Computed values

PBE+U run on Mn₄Co₃CaO₁₂ (Im3̄) finished: formation energy = -1.83 eV per atom
GGA-PBEsol run on kesterite-type copper nickel tin selenide finished: density of states within about 0.2 eV of the Fermi level = 0.714 states/eV per atom
GGA-PBE run on Mo₃NbC₂N₂ (Pmm2) (remark: doubtful: it includes the strain energy of another functional's geometry) finished: formation energy = -0.48 eV per atom
PET-OMat-S (machine-learned potential) run on Sn3Ge5 (P3m1), +1% biaxial strain in the (0001) plane, other dimensions held finished: energy relative to the unstrained cell = 2.070 meV/atom, mean in-plane stress, positive in tension = 1.134 GPa
GGA-PBE run on SnHfCl₈ (P2) finished: calculated band gap = 2.23 eV
MACE-MPA-0 (machine-learned potential) run on VOBr, sheet, -0.75% biaxial strain in its plane finished: energy relative to the unstrained cell = 1.106 meV/atom, mean in-plane stress, positive in tension = -1.050 N/m
GGA-PBE run on AlIn₅Li₆ (P3m1) finished: formation energy = -0.25 eV per atom
r²SCAN run on rock-salt iron mononitride (remark: not the ground state) finished: magnetic moment = 1.69 μB per atom
DFT-LDA run on GaIn₃Te₄, free-standing 2D crystal, with the lattice vectors of In₃GaSe₄ (remark: doubtful) finished: ionization energy = 4.65 eV
r²SCAN run on AgNa₂I₃ (P3̄m1) finished: volume = 31.8 Å³ per atom
GGA-PBEsol run on Ga₃PAsSb (P3m1), (0001) plane strained biaxially by +1.5% finished: strain normal to the (0001) plane = -0.691 %
WC run on Ta₃HfN₄ (P6̄m2) finished: calculated band gap = 0.00 eV
GGA-PBEsol run on WNb₃HfC₅ (R3m), (0001) plane strained biaxially by +1% finished: strain normal to the (0001) plane = -0.683 %
GGA-PBEsol run on Ti2CoNiSi2 (Amm2) finished: volume = 12.7 Å³ per atom
PET-OMat-S (machine-learned potential) run on PdNi (P6̄m2) finished: elastic constant C44 = 44.86 GPa, Poisson's ratio (Hill average) = 0.360, longitudinal speed of sound in a polycrystal = 4.953 km/s, transverse speed of sound in a polycrystal = 2.317 km/s, elastic Debye temperature = 327.6 K
GGA-PBE run on SiGe5N8 (I-4) finished: lattice constant a = 6.830 Å, lattice constant c = 6.768 Å, density = 5.294 g/cm³, mean distance to the nearest neighbour = 1.819 Å, shortest distance from Ge to its first shell of neighbours = 1.848 Å, longest distance from Ge to its first shell of neighbours = 1.880 Å
PBE+D3 run on aluminium, at 1.5 GPa finished: density of states within about 0.2 eV of the Fermi level = 0.364 states/eV per atom, mean Fermi velocity = 15.02 10⁵ m/s
MEAM (force field) run on NiCoMn₂ (Pmmm), (010) plane strained biaxially by -1.2% finished: energy relative to the unstrained cell = 2.251 meV/atom, mean in-plane stress, positive in tension = -2.653 GPa
GGA-PBE run on Ga₂Cd₃Pt₃ (Pmm2), +1.6% uniaxial strain parallel to [001] (remark: doubtful) finished: lattice constant c = 4.942 Å
GGA-PBE run on AlFeO₃ (R3̄) finished: volume = 9.6 Å³ per atom; vs observed: AlFeO3 (Pna21): volume = 9.85 Å³/atom (298 K, diffraction)
PET-OMat-S (machine-learned potential) run on Ga3P2As (P3m1), +1.5% uniaxial strain along [0001] finished: energy relative to the unstrained cell = 2.100 meV/atom, uniaxial stress, positive in tension = 2.047 GPa
PBEsol+D3 run on H₁₂CuSnN₂O₆ (P1̄), (100) plane strained biaxially by -3% finished: magnetic moment = 0.05 μB per atom
GGA-PBE run on Mo₂Ti₂CN₃ (P3m1), -1% uniaxial strain parallel to [0001] (remark: doubtful) finished: magnetic moment = 0.15 μB per atom
GGA-PBEsol run on Cu2Se (Pn-3m), at 3 GPa finished: lattice constant a = 5.072 Å, density = 5.244 g/cm³, mean distance to the nearest neighbour = 2.196 Å, shortest distance from Se to its first shell of neighbours = 2.196 Å, longest distance from Se to its first shell of neighbours = 2.196 Å, change in volume = -4.361 %; vs observed: Cu2Se (monoclinic) at ambient pressure: density = 6.84 g/cm³
LAK run on Ba2Sn2Se3Te3 (P-6m2), at 2 GPa (remark: doubtful) finished: density of states within about 0.2 eV of the Fermi level = 0.329 states/eV per atom
PET-OMat-S (machine-learned potential) run on Nb₃Ta₃Ti₂C₄ (P3m1), -1% uniaxial strain parallel to [0001] finished: volume = 13.8 Å³ per atom
PET-OMat-S (machine-learned potential) run on Ga₇P₄As₃ (R3m) finished: elastic constant C44 = 38.84 GPa, Poisson's ratio (Hill average) = 0.233, Vickers hardness (empirical estimate) = 6.589 GPa, longitudinal speed of sound in a polycrystal = 5.280 km/s, transverse speed of sound in a polycrystal = 3.116 km/s, elastic Debye temperature = 366.4 K
MACE-MPA-0 (machine-learned potential) run on NiAs-type molybdenum mononitride (P6₃/mmc), +2% strain along the [11̄00] axis, no transverse cell relaxation finished: energy relative to the unstrained cell = 7.669 meV/atom, uniaxial stress, positive in tension = 11.93 GPa
PET-OMat-S (machine-learned potential) run on CrNbSi (P6̄2m), -0.8% uniaxial strain parallel to [112̄0] finished: energy relative to the unstrained cell = 0.818 meV/atom, uniaxial stress, positive in tension = -2.303 GPa
HSE03 run on NaAsSe₂ (R3̄m) finished: calculated smallest direct gap = 1.694 eV; vs observed: NaAsSe2 (Pc): optical gap = 1.87 eV (roughly, from a Tauc plot that assumes a direct gap, at room temperature, by diffuse reflectance, on a powder)
GGA-PBEsol run on Al₂NiTi (I4/mmm) finished: density of states within about 0.2 eV of the Fermi level = 1.060 states/eV per atom, mean Fermi velocity = 2.025 10⁵ m/s, largest spin moment on one atom = 0.000 μB, spin polarisation near the Fermi level = 4.59 %
GGA-PBEsol run on cubic potassium metatantalate finished: volume = 12.7 Å³ per atom; vs observed: volume = 12.69 Å³/atom (298 K, diffraction)